Calculated properties

Crystal; Space group; Case; Theory; Remark; Result; experiment
tungsten disulphide (WS2); -; ultrathin sheet; PBEsol; -; electron affinity χ 3.80 eV; -
In2S2Se; C2; -; PBE; -; volume per atom 24.1 A^3/atom; -
Si2CGe; R3m; Sb substituting for Si (3-fold site), 25% Sb; GFN1-xTB (tight binding); -; density of states within about 0.4 eV of the Fermi energy 0.188 states/eV per atom; -
(11-20) TiSiC2 surface; P63mc; 8.0 Å thick layer; PBE; -; electron affinity χ 3.41 eV; -
CdZn3O4; P3m1; -; HSE06@PBE; -; theoretical band gap 1.73 eV; CdZn3O4 (alloy, P63mc): band gap = 2.46 eV (film, near-band-edge luminescence)
GaAlAs2; Cm; (010) surface, 8.0 Å film; HSE06@PBE; -; theoretical smallest valence-to-conduction band gap at the same k-point 2.419 eV; -
zinc-blende NbN; F-43m; (110) surface, 8.4 Å film; PBE; -; "⟨d_NN⟩ 1.982 Å; film thickness measured between the outermost atomic centers 7.207 Å; shortest interatomic distance d_min 1.947 Å"; -
ferroelectric LiNbO3; R3c; (11-20) surface, 10.1 Å film; LDA; -; surface energy per unit area 1.36 J/m²; -
P-gold monobromide; -; ultrathin sheet, 2 ML; HSE06; -; ionization potential (IP) 6.03 eV; -
Sn2Pb4SeSTe4; Cm; -; PBE; doubtful; hole effective mass (harmonic mean over directions) 0.175 m0; -
sodium niobium oxide (NaNbO3); -; slab cut parallel to the (10-11) plane, thickness ~9 Å, Se replacing the outermost O atoms; r²SCAN+D3(BJ)-ATM; -; ionization potential (IP) 6.54 eV; -
α-Bi2O3; P21/c; (010) surface, 4.0 Å film; HSE06@PBE; -; electron affinity χ 1.92 eV; -
Ba2H6CoO6; P21/c; neutral V_H (site 3 of 3), supercell size: 30 atoms; PBE; -; "total magnetization of the cell 7 μB; maximum site-projected spin moment 2.570 μB"; -
In2TeSe; Cm; ultrathin sheet, 1 ML; MACE-MPA-0+D3(BJ) (machine-learned potential); -; E_form -0.31 eV atom⁻¹; -
RuCu2Al6; P-3m1; -; PBEsol; -; density of states within about 0.4 eV of the Fermi energy 0.381 states/eV per atom; -
Ge3Si3N8; Imm2; B_Ge (6-fold site), 1/6 substitution; PBEsol; -; substitution energy 1.32 eV; -
Cd3ZnTe4; P-43m; -; Stillinger-Weber (force field); -; volume per atom 32.5 A^3/atom; -
Ti3InO6; R3; -; RPBE; -; "density of states within about 0.4 eV of the Fermi energy 0.533 states/eV per atom; spin polarization near E_F 77.95 %; maximum site-projected spin moment 0.947 μB"; -
SnTiS2Se2; C2/m; -; LDA; without LO-TO splitting; highest-frequency Γ mode without LO–TO splitting 329 cm-1; -
CuSnO2; P4mm; ultrathin sheet, 3 ML; PBEsol; doubtful; electronic DOS g(E_F) 0.276 states/eV per atom; -
Ga3AlSb2As2; Fmm2; -; PBE; -; mean nearest-neighbour (NN) distance of gallium for a coordination number of 4 2.595 Å; -
CdMgZn4O6; R3; -; PBEsol; -; volume per atom 12.5 A^3/atom; -
(001) PtIrSi2 surface; P21/m; 6.0 Å thick layer; SevenNet-0 (machine-learned potential); -; surface energy per unit area 0.75 J/m²; -
CsRbSnF6; P3m1; (11-20) surface, 12.4 Å film; PBE; -; theoretical band gap 5.17 eV; -